Computed values

Compound, Space group, System, expt., Method, Remark, Result
Ag6Al5, Cm, -, -, LDA, -, DOS within ~0.4 eV of EF 0.320 states/eV per atom
Pb2HgS3, C2/m, "(001) surface, 12.0 Å film", -, r2SCAN, -, surface formation energy 0.19 J/m²
tetragonal FeCoPtNi, "I-4m2, #119", "(100) surface, 7.3 Å film", -, HISS, -, electron work function 4.30 eV
rhombohedral Mg5ZnO6, "R32, #155", "neutral antisite Mg on the Zn sublattice (Mg_Zn), 48-atom cell", -, r2SCAN, -, mean radial displacement of the defect's first coordination shell (positive outward) -0.022 Å; max. displacement of host atoms 0.044 Å
Mg2PbS3, -, "(11-20) film, about 8 Å thick (on the ordered crystal's own axes), with Hg for the outermost Pb", -, HSE06, -, E_vac − E_CBM 4.79 eV
cubic ordered In0.25Ga0.75As, "Pm-3m, #221", -, -, MS-B86bl, -, cell volume per atom 20.3 Å³/atom
InTe-II, -, "Au on the In site (Au_In), 1 in 16", -, r2SCAN+SOC, doubtful: it includes the strain energy of another functional's geometry, substitution energy E_sub 0.70 eV
monoclinic WAlO4, "C2/m, #12", "Ge on the Al site (Ge_Al), 1 in 6", -, PBEsol, -, substitution energy E_sub 4.07 eV
AuAlS2, P2/c, "(010) surface, 7.1 Å film", -, HSE06, -, theoretical electronic band gap 2.66 eV
wolframite-type MgMoO4, -, "Si on the Mg site (Si_Mg), 1 in 4", "MgMoO4 (C2/m): optical gap = 4.97 eV (the energy at which the edge's Urbach tails converge, from 100 to 500 K, by optical absorption, on a single crystal)", HSE06, doubtful: two programs disagree under PBEsol, theoretical maximum gap around the Fermi energy 1.924 eV; maximum atom-resolved spin moment 0.552 μB
tetragonal CrPt2Al, "P4/mmm, #123", "neutral antisite Cr on the Pt sublattice (Cr_Pt), 32-atom cell", -, r2SCAN, "doubtful: the run may have ended in a false, metastable or unconverged electronic or spin state", DOS within ~0.4 eV of EF 0.494 states/eV per atom; DOS spin polarization near EF 37.07 %; total spin magnetic moment of the cell 33.83 μB
tetragonal PbO, "P4/nmm, #129", "Re on the Pb site (Re_Pb), 1 in 16", -, r2SCAN+rVV10, doubtful: it includes the strain energy of another functional's geometry, substitution energy E_sub 2.81 eV
Y2AuCuSi2, P-6m2, "neutral Cu vacancy, 24-atom cell, from the pure elements", -, TM, doubtful: it includes the strain energy of another functional's geometry, formation energy E_f 1.35 eV
trigonal Ga2Al4N5P, "P3m1, #156", "neutral Al-site vacancy (V_Al) (site 3 of 4), 36-atom cell", -, PBEsol, -, DOS within ~0.4 eV of EF 0.170 states/eV per atom
orthorhombic YPS, "Pnma, #62", -, -, TM, -, theoretical maximum gap around the Fermi energy 0.474 eV; theoretical energy of the lowest unoccupied state relative to the highest occupied state 0.474 eV
La2CuAl6Si4, R-3m, "Ca substituting for La, 1 in 8", -, optB88-vdW, -, DOS within ~0.4 eV of EF 0.276 states/eV per atom
hexagonal Rh3Co13, "P-6m2, #187", -, -, r2SCAN, -, DOS within ~0.4 eV of EF 0.804 states/eV per atom; DOS spin polarization near EF -64.85 %; maximum atom-resolved spin moment 2.058 μB
YHfGe, P4/nmm, "neutral Y-on-Hf antisite, 24-atom cell", -, HSE12s, -, DOS within ~0.4 eV of EF 0.583 states/eV per atom
RuPt8, I4/mmm, -, -, r2SCAN, -, theoretical electronic band gap 0.00 eV
hexagonal Sr7H12Cl2, "P-6, #174", "K on the Sr site (K_Sr) (3-fold site), 1 in 14", -, LDA, doubtful: it includes the strain energy of another functional's geometry, substitution energy E_sub 3.52 eV
tetragonal NbRu3Si2, "P4/mmm, #123", "neutral antisite Ru on the Si sublattice (Ru_Si), 24-atom cell, from the pure elements", -, LDA, doubtful: it includes the strain energy of another functional's geometry, formation energy E_f 2.62 eV
orthorhombic Sc5Si2Sb, "Fmmm, #69", -, -, MS-B86bl, -, DOS within ~0.4 eV of EF 1.105 states/eV per atom
tetragonal ordered W0.5Mo1.5N, "P-4m2, #115", -, -, rev-vdW-DF2, -, DOS within ~0.4 eV of EF 0.608 states/eV per atom
trigonal Ga6Al2N7P, "P3m1, #156", "neutral antisite P on the N sublattice (P_N) (site 5 of 7), 48-atom cell", -, HISS, -, DOS within ~0.4 eV of EF 0.029 states/eV per atom
orthorhombic AgAlO2, "Pna21, #33", "(100) surface, 13.4 Å film", -, HISS+SOC, -, E_vac − E_CBM 3.91 eV
tetragonal Cu8Ge, "I4/mmm, #139", "(100) surface, 15.3 Å film", -, r2SCAN, -, theoretical electronic band gap 0.00 eV
Ge3N4, -, "film with its surfaces parallel to the (0001) planes, about 8 Å thick, with Sb for the outermost N", -, MS2, -, ionization potential 5.28 eV
trigonal Ba3Au2Zn2As4, "P-3m1, #164", "neutral Ba-site vacancy (V_Ba) (next to 6 As and 6 Au), 33-atom cell, from the pure elements", -, HSE06, doubtful: it includes the strain energy of another functional's geometry, formation energy E_f 3.52 eV
rhombohedral HfNb3WC5, "R3m, #160", -, -, HSE06, -, DOS within ~0.4 eV of EF 0.254 states/eV per atom
tetragonal WRu3Ge2, "P4/mmm, #123", -, -, PBEsol, -, cell volume per atom 13.7 Å³/atom
monoclinic Sc5ZrP6, "C2/m, #12", "(010) surface, 11.1 Å film", -, PBEsol, -, electron work function 4.01 eV
tetragonal AgCd2GaSe4, "I-42m, #121", -, -, r2SCAN, -, average electron effective mass 0.10 m0